LAK run on yttrium oxyselenide (Y2O2Se) [#164], under uniaxial strain of +2% in the [0001] direction, other dimensions fixed finished: calculated band gap = 2.6 eV
PW91 run on awaruite (Ni3Fe) finished: net moment = 1.2 μB/atom; vs experiment: saturation moment per atom = 1.2 μB (Cu3Au type, 0 K, ordered state)
DFT (PBEsol) run on K2ZnZrO4 [F-43m] finished: volume = 22 Å³/atom
MACE-MPA-0 (machine-learned potential) run on NaTl3 [#221] finished: lowest optical phonon at the zone centre (negative if imaginary) = 37.35 cm⁻¹
DFT (r2SCAN) run on MnFe2Pd4Ni5 [#25], ε_biax = +1% in the (001) plane finished: net moment = 1.3 μB/atom
DFT (PBE) run on Sc4Ga3BN8 [#6] finished: density = 4.282 g/cm³, mean distance to the nearest neighbour = 1.902 Å, lattice constant a = 5.903 Å, lattice constant b = 3.375 Å, lattice constant c = 9.965 Å, β of the conventional cell = 90.25 °
DFT (PBEsol) run on Ba2InNbO6 [P4/mmm] finished: lattice constant a = 4.121 Å, lattice constant c = 8.384 Å, density = 6.745 g/cm³, mean distance to the nearest neighbour = 2.174 Å, shortest distance from Ba to its first shell of neighbours = 2.831 Å, longest distance from Ba to its first shell of neighbours = 3.051 Å
DFT-LDA run on TaGe2Sb [#160] finished: density of states within about 0.2 eV of the Fermi level = 0.571 states/eV per atom, mean Fermi velocity = 3.761 10⁵ m/s
PET-OMAD-S (machine-learned potential) run on TaNbP2 [Pc], Pc order with 38% unlike pairs finished: transverse speed of sound in a polycrystal = 3.339 km/s, elastic Debye temperature = 443.9 K
PW91 run on α-cesium lead tribromide, +0.8% [111] uniaxial strain finished: volume = 43 Å³/atom; vs experiment: unstrained CsPbBr3 (Pm-3m): volume = 40.45 Å³/atom (diffraction)
DFT (r2SCAN) run on BiAlO3 [R3m] finished: energy of formation = -2.3 eV/atom
DFT-LDA run on TiMoN2 [#187] finished: density of states within about 0.2 eV of the Fermi level = 0.521 states/eV per atom
DFT (PBE) run on rubidium chloride (RbCl) [#225], cell parameters taken from CsCl (remark: without LO-TO splitting) finished: top optical phonon = 58 cm-1; vs experiment: unstrained RbCl (NaCl type, Fm-3m): zone-centre TO phonon = 120.5 cm⁻¹ (infrared absorption)
EAM (force field) run on NiAl9 [P-6m2] finished: elastic constant C44 = 19.69 GPa, Poisson's ratio (Hill average) = 0.350, longitudinal speed of sound in a polycrystal = 6.202 km/s, transverse speed of sound in a polycrystal = 2.975 km/s, elastic Debye temperature = 392.6 K
PET-OMat-S (machine-learned potential) run on In [I4/mmm], at 2 GPa finished: volume = 26 Å³/atom; vs experiment: In (I4/mmm) at ambient pressure: volume = 26.14 Å³/atom (diffraction)
DFT (PBE) run on In2AsSb [C222], -0.5% uniaxial strain along [100] finished: lattice constant a = 3.168 Å, lattice constant b = 8.066 Å, lattice constant c = 8.083 Å, density = 6.854 g/cm³, mean distance to the nearest neighbour = 2.920 Å, shortest distance from In to its first shell of neighbours = 2.875 Å
DFT (PBEsol) run on rock-salt SrSe [Fm-3m] finished: Poisson's ratio (Hill average) = 0.235, longitudinal speed of sound in a polycrystal = 4.264 km/s, transverse speed of sound in a polycrystal = 2.510 km/s, elastic Debye temperature = 266.9 K
DFT (PBEsol) run on PrRu3B2 [#191] finished: calculated band gap = 0.0 eV
vdW-DF2 run on CdMnTe2 [#8], +2.25% shear deformation between [100] and [010] (remark: doubtful) finished: hole mass (harmonic mean over directions) = 0.316 m_e
DFT (PBEsol) run on rock-salt yttrium monosulfide [#225] finished: density of states within about 0.2 eV of the Fermi level = 0.442 states/eV per atom, mean Fermi velocity = 8.956 10⁵ m/s, melting point = 2542 K; vs experiment: melting point = 2040 °C
DFT (r2SCAN) run on RuNiAl2 [#123] finished: density of states within about 0.2 eV of the Fermi level = 0.338 states/eV per atom, mean Fermi velocity = 5.447 10⁵ m/s
RPBE run on KYS2 [#166] finished: calculated smallest direct gap = 3.196 eV
MS2 run on TaVC2 [#187] finished: density of states within about 0.2 eV of the Fermi level = 0.463 states/eV per atom
DFT (PBEsol) run on Cs4Au6S5 [#157], ε_biax = +1.5% in the (0001) plane finished: lattice constant a = 10.42 Å, lattice constant c = 5.224 Å, density = 6.335 g/cm³, mean distance to the nearest neighbour = 2.638 Å, shortest distance from Cs to its first shell of neighbours = 3.528 Å, longest distance from Cs to its first shell of neighbours = 4.508 Å; vs experiment: unstrained Cs4Au6S5 (P31m): a = 10.243 Å (single crystal, single-crystal X-ray diffraction)